Computed values

## trigonal Ba2H2Se (P-3m1), (10-11) slab, 6.9 Å thin film
HSE06 results
calculated lowest direct bandgap: 3.075 eV

## orthorhombic ordered Sb2S1.5Se1.5 (Pmc21), free-standing 2D crystal, number of layers: 1
LDA results
calculated lowest direct bandgap: 1.161 eV
measured: Sb2S1.5Se1.5 (alloy, Pnma): band gap = 1.33 eV (nanostructure, optical absorption)

## tetragonal BaO6Sc2Sr2 (I4/mmm), (101) slab, 4.0 Å thin film
HSE06 results
calculated lowest direct bandgap: 4.268 eV

## Ba4PBiO (I4mm), (100) surface, 5.1 Å film
LDA results
remark: doubtful
calculated lowest direct bandgap: 1.232 eV